Computed values

formula, symmetry, case, method, remark, result, observed
V10Ge7, P-31m, "Al substituting for Ge (6-fold site), 7.14% Al", optPBE-vdW, -, density of states within about 0.4 eV of the Fermi level 0.806 states/eV per atom, -
Mg3Zr4, -, "(101) film, about 9 Å thick ({771} on the underlying cubic axes), with Li for the outermost Mg", hybrid DFT (HSE06), -, computed band gap 0.00 eV, -
Ca3SbBr3, Pm-3m, "neutral vacant Ca site, 28-atom supercell", PBEsol+D3(BJ)-ATM, "doubtful: the moment doesn't fit the electron count, so bands are partly filled on this k-mesh", net spin moment of the cell 0.744 μB; largest spin moment on one atom 0.165 μB, -
Y2RuNiGa4, Amm2, -, vdW-DF-C09, -, density of states within about 0.4 eV of the Fermi level 0.609 states/eV per atom, -
Lu5Ir2 (0 0 1), C2/c, thickness t = 10.4 Å, HISS, doubtful: it includes the strain energy of another functional's geometry, surface energy 1.35 J/m², -
ordered InGaS1.5Te1.5, -, two-dimensional (2D) nanosheet, r2SCAN+SOC, doubtful, ionization potential 5.25 eV, -
PdPtOCl2, C2/c, -, MACE-MPA-0 (machine-learned potential), doubtful: it relaxed to a cell whose proportions differ from the given one's by over 8%, bulk modulus 20 GPa, -
CdHg6SeS6, Imm2, -, CAM-B3LYP, -, volume 26.6 Å³ per atom, -
TaW5Mo6 (0 0 1), Immm, thickness t = 13.4 Å, DFT (PBEsol), -, surface energy 3.35 J/m², -
Au3In3Sn2, Pmm2, -, DFT (r2SCAN), -, density of states within about 0.2 eV of the Fermi level 0.386 states/eV per atom, -
TlFeSe2, C2/m, -, DFT (PBEsol), not the ground state; doubtful, volume 22.9 Å³ per atom, volume = 25.75 Å³/atom (diffraction)
ordered InP0.25As0.75, Pm, -, r2SCAN+D3(BJ)-ATM, -, computed widest gap near the Fermi level 0.403 eV; computed gap between filled and empty levels 0.403 eV, -
RbCuTe3 (0 0 1), C2/c, thickness t = 15.4 Å, optB88-vdW, doubtful: it includes the strain energy of another functional's geometry, surface energy 0.34 J/m², -
NbPdCu4, F-43m, "neutral B interstitial, 24-atom cell, μi = μi(pure element)", DFT (r2SCAN), -, formation energy 1.48 eV, -
Sc6Sb3AsSe2, C2/m, "neutral vacant Sc site (site 2 of 2), 36-atom cell, μi = μi(pure element)", hybrid DFT (HSE06), doubtful: it includes the strain energy of another functional's geometry, formation energy 2.08 eV, -
K2TeCl4I2, I4/mmm, -, TASK, -, onset of strong absorption (10 per μm) 2.754 eV; reflectance at 589 nm 15.11 %; refractive index at 589 nm 2.272; extinction coefficient at 589 nm 0.000; refractive index at 193 nm 1.560; extinction coefficient at 193 nm 0.906, -
Cs2PoI6 (1 1 1), Fm-3m, thickness t = 13.5 Å, TM, -, ionization potential 5.79 eV, -
LiHFeAsO5, P-1, "Br substituting for O (site 4 of 5), substitution level 1/20", PBEsol+DMFT, not the ground state, largest lasting moment of a d shell in the paramagnet 4.766 μB; largest instantaneous moment of a d shell 4.788 μB, -
ordered Ge0.125Si0.875, P-4m2, "P substituting for Si (site 3 of 8), 7.14% P substitution", LDA+SOC, -, computed gap between filled and empty levels 0.000 eV, -
ZrCoBC, P4/nmm, "(100) surface, 8.4 Å film", SevenNet-0 (machine-learned potential), -, surface energy 2.25 J/m², -
InMnGaF6, P312, -, PET-OMat-S (machine-learned potential), -, elastic constant C44 9.75 GPa; Poisson's ratio (Hill average) 0.337; longitudinal speed of sound in a polycrystal 3.587 km/s; transverse speed of sound in a polycrystal 1.778 km/s; elastic Debye temperature 229.6 K, -
TiNbMo5, Fmm2, "(100) surface, 7.9 Å film", r2SCAN+SOC, -, work function 3.80 eV, -
Ga2Te5, I4/m, "Nb substituting for Te (3-fold site), substitution level 1/20", DFT (PBEsol), -, net spin moment of the cell 0.923 μB; largest spin moment on one atom 0.445 μB, -
MgIn4Ga4, I4/mmm, -, GAM, doubtful, density of states within about 0.2 eV of the Fermi level 0.377 states/eV per atom, -